Computed values

Y2CuAgSe4 in Pm, no. 6, -2.4% biaxial strain in the (001) plane by PBEsol => theoretical direct gap E_g,dir 1.173 eV
V5CoSi2 in P-4m2 by LDA => DOS within ~0.2 eV of E_F 0.793 states/eV per atom
VCo3 in Pm-3m, no. 221, +1% biaxial strain in the (111) plane by SOGGA => DOS within ~0.2 eV of E_F 0.889 states/eV per atom, average v_F 2.707 10⁵ m/s, strain energy 4.093 meV per atom, mean biaxial stress (tension positive) 6.244 GPa
CuNiO2 in R-3m, no. 166, on the lattice of CuFeO2 by vdW-DF-C09 (remark: doubtful: a control may not isolate what it is meant to, or may not be quite as described) => magnetic moment per atom 0.2 Bohr magnetons per atom
In6WO12 in R-3, no. 148 by PBEsol => atomic volume 12 Å3/atom [experiment: volume 12.19 Å³/atom (diffraction)]
MgHgSeTe in Pmm2, no. 25, on the lattice of CdHgSeTe by PBEsol => average nearest-neighbour interatomic distance 2.688 Å, mean distance d_avg of the 4 nearest atoms from the Mg site 2.708 Å
TaIn2 in P6_222, no. 180 by PBEsol => atomic volume 20 Å3/atom
NiCu4Ag2In2 in C2/m, no. 12 by r2SCAN => mean distance d_avg of the 12 nearest atoms from the Ni site 2.751 Å
TaVCN in R-3m, no. 166 by TPSS => DOS within ~0.2 eV of E_F 0.395 states/eV per atom
B3N2As in Fmm2, no. 42 by SOGGA => DOS within ~0.2 eV of E_F 0.134 states/eV per atom
ScTiMn2 in P4/mmm by r2SCAN-L (remark: doubtful) => magnetic moment per atom 0.7 Bohr magnetons per atom
Mg2PbHg4Te7 in R3m, no. 160 by r2SCAN (remark: doubtful: the gap is so narrow that the bands may be inverted) => electron band mass 0.06 m_0
Rb4AuI2Cl in P-1, no. 2 by HSE06 => theoretical electronic band gap 3.7 eV
Hf2ZrVMn2Si4 in Cm, no. 8 by PBEsol => atomic volume 15 Å3/atom
TaPd2Au in I4/mmm by r2SCAN => single-crystal elastic constant C13 175.8 GPa, single-crystal elastic constant C33 307.6 GPa, single-crystal elastic constant C44 103.3 GPa, Voigt-Reuss-Hill Poisson ratio ν_VRH 0.344, longitudinal sound speed in the polycrystalline material 4.573 km s⁻¹, polycrystalline shear wave velocity 2.231 km s⁻¹
Ti4Ta4TeSe3 in I4mm by r2SCAN+D3(BJ) (remark: doubtful) => single-crystal elastic constant C11 248.3 GPa, single-crystal elastic constant C12 55.79 GPa, Voigt-Reuss-Hill Poisson ratio ν_VRH 0.227, longitudinal sound speed in the polycrystalline material 3.804 km s⁻¹
Au2AsPS8 in P-4, no. 81 by PBEsol => mass per unit volume 4.883 g/cm³, average nearest-neighbour interatomic distance 2.190 Å, lattice parameter along the a axis 6.790 Å, c lattice constant 5.579 Å, mean first-shell distance ⟨R⟩ for the S site 2.157 Å
YRu2Li3 in P6/mmm, no. 191 by rev-vdW-DF2 => magnetic moment per atom 0.1 Bohr magnetons per atom
Li9BiSb2 in Immm, no. 71, +1.5% biaxial strain in the (001) plane by PBEsol (remark: without LO-TO splitting) => maximum zone-center phonon frequency (no LO-TO splitting) 392 1/cm
Cu5Co7 in P3m1, no. 156, on the lattice of Ru5Co7 by r2SCAN => average nearest-neighbour interatomic distance 2.516 Å, mean distance d_avg of the 12 nearest atoms from the Cu site 2.599 Å
GaAl3AsSb3 in P3m1, no. 156, +2% biaxial strain in the (10-10) plane by PET-OMAD-S (machine-learned potential) => strain energy 7.258 meV per atom, mean biaxial stress (tension positive) 2.052 GPa
Cs2InH5 in P4/mmm, no. 123, +2% uniaxial strain along [110], other dimensions held by HSE06 => theoretical electronic band gap 2.5 eV
Fe3TlCd2 in P4/mmm, no. 123 by LDA => B_0 122 GPa
Au2CdGeTe4 in I-42m, no. 121 by GAM => formation energy -0.1 eV per atom